{"formula": "ScTiAl2O6", "sg": "R3", "xc": "SevenNet-l3i5 (machine-learned potential)", "V/N [Å3/atom]": 10}
{"formula": "Li2AgAl intermetallic", "sg": "Fm-3m, cubic", "xc": "RPBE", "elastic stiffness c44 [GPa]": 47.45, "Poisson's ratio (Voigt–Reuss–Hill average)": 0.292}
{"formula": "ZrPtS3Se", "case": "2D form", "xc": "r²SCAN", "remark": "doubtful: it includes the strain energy of another functional's geometry", "formation enthalpy [eV/atom]": -1.0}
{"formula": "GaTlSe2 (gallium thallium selenide)", "sg": "R-3m, rhombohedral", "xc": "PET-OMat-S (machine-learned potential)", "remark": "without LO-TO splitting", "ω_max(Γ) [cm^-1]": 196}
{"formula": "Ti8C5 (titanium carbide)", "sg": "R-3m, rhombohedral", "case": "-0.75% isotropic strain within the (0001) plane", "xc": "MACE-MPA-0 (machine-learned potential)", "strain energy [meV/atom]": 1.755, "average in-plane stress (tensile positive) [GPa]": -3.057}
{"formula": "CrMoO6 (chromium molybdenum oxide)", "case": "2D form", "xc": "PBE", "remark": "doubtful", "calculated smallest valence-to-conduction band gap at the same k-point [eV]": 1.533}
{"formula": "ZnSiTe3", "case": "2D form", "xc": "r²SCAN", "formation enthalpy [eV/atom]": 0.0}
{"formula": "TiMn2 Laves phase", "case": "(0001) plane strained biaxially by -2.25%, remaining dimensions unchanged", "xc": "LDA", "DOS within ~0.4 eV of EF [states/eV per atom]": 1.264, "strain energy [meV/atom]": 21.77, "average in-plane stress (tensile positive) [GPa]": -14.47}
{"formula": "Mg2STe", "sg": "P3m1", "xc": "PET-OMat-S+D3(BJ) (machine-learned potential)", "V/N [Å3/atom]": 27}
{"formula": "cubic perovskite RbMnF3", "xc": "PBEsol", "calculated VBM–CBM gap [eV]": 2.5}
{"formula": "beta-quartz SiO2", "case": "+3% isotropic strain within the (0001) plane", "expt.": "SiO2 (amorphous): electron mass = 0.5 m_e (film, tunnelling effective mass, thermally grown thin oxide, Fowler-Nordheim tunnelling)", "xc": "optB88-vdW", "effective mass of electrons [m₀]": 0.52}
{"formula": "TiSnS4 (titanium tin sulfide)", "sg": "Imma, orthorhombic", "case": "+1.5% isotropic strain within the (100) plane", "xc": "PBE", "lattice parameter a [Å]": 6.943, "cell parameter along the b axis [Å]": 7.547, "c [Å]": 10.54, "ρ_calc [g cm⁻³]": 3.546, "average distance from each atom to its closest neighbor [Å]": 2.487, "minimum first-shell distance around S [Å]": 2.441}
{"formula": "rock-salt SnSb", "sg": "Fm-3m", "case": "+0.8% biaxial strain in the (001) plane", "expt.": "unstrained SnSb (B1, Fm-3m): density = 6.94 g/cm³", "xc": "PBEsol", "ρ_calc [g cm⁻³]": 6.973, "average distance from each atom to its closest neighbor [Å]": 3.039, "minimum first-shell distance around Sn [Å]": 3.039, "d_max from Sn to its first coordination shell [Å]": 3.069, "relative change in the (001) interplanar spacing [%]": -0.180}
{"formula": "Mo2ReS5Se", "case": "2D form, +0.8% in-plane biaxial strain", "xc": "PBE", "remark": "doubtful", "DOS within ~0.2 eV of EF [states/eV per atom]": 0.382}
{"formula": "Ag2Cr3NbO8 (silver chromium niobium oxide)", "sg": "R-3m, rhombohedral", "xc": "PBE+U", "V/N [Å3/atom]": 13}
{"formula": "rock-salt AgCl", "sg": "Fm-3m, cubic", "expt.": "Poisson's ratio = 0.41 (cerargyrite), longitudinal speed of sound = 3.132 km/s (rock salt, 293 K, Hill average of single-crystal constants, ultrasonic pulse), transverse speed of sound = 1.206 km/s (rock salt, 300 K, Hill average of single-crystal constants, ultrasonic pulse), Debye temperature = 161 K (single crystal, from elastic constants)", "xc": "PBE+D3", "Poisson's ratio (Voigt–Reuss–Hill average)": 0.417, "longitudinal wave speed cL in a polycrystal [km/s]": 3.290, "shear sound speed (polycrystalline) [km/s]": 1.244, "Debye temperature (elastic) [K]": 151.5}
{"formula": "TaNb3As2P2", "sg": "Pmm2", "case": "-1.2% uniaxial strain along [001]", "xc": "PBEsol", "V/N [Å3/atom]": 16}
{"formula": "BaPbHfZrO6", "sg": "Pmmm, orthorhombic", "case": "+3% isotropic strain within the (001) plane", "xc": "PET-OMat-S (machine-learned potential)", "V/N [Å3/atom]": 15}
{"formula": "PtCo7Ge7Si", "sg": "Cm, monoclinic", "xc": "PBE", "DOS within ~0.4 eV of EF [states/eV per atom]": 0.588}
{"formula": "Ba2LaIrO6 (barium lanthanum iridium oxide)", "sg": "R-3, rhombohedral", "case": "+1.2% isotropic strain within the (0001) plane", "xc": "revPBE", "calculated VBM–CBM gap [eV]": 0.0}
{"formula": "MnP2GeSe6", "case": "2D form", "xc": "LDA", "largest on-site spin moment [μB]": 4.515}
{"formula": "Pb2ZnS2Te", "sg": "I4mm, tetragonal", "case": "3 GPa", "xc": "LDA", "V/N [Å3/atom]": 26}
{"formula": "B6AlSb7", "sg": "Cm, monoclinic", "case": "-1.2% [100] uniaxial strain", "xc": "PBE", "strain energy [meV/atom]": 1.262, "uniaxial stress σ (positive in tension) [GPa]": -1.669}
{"formula": "ZrNbMn", "sg": "Imma", "case": "-1.6% uniaxial strain along [001]", "xc": "SevenNet-0 (machine-learned potential)", "remark": "doubtful: it relaxed to a cell whose proportions differ from the given one's by over 8%", "strain energy [meV/atom]": 0.729, "uniaxial stress σ (positive in tension) [GPa]": -0.906}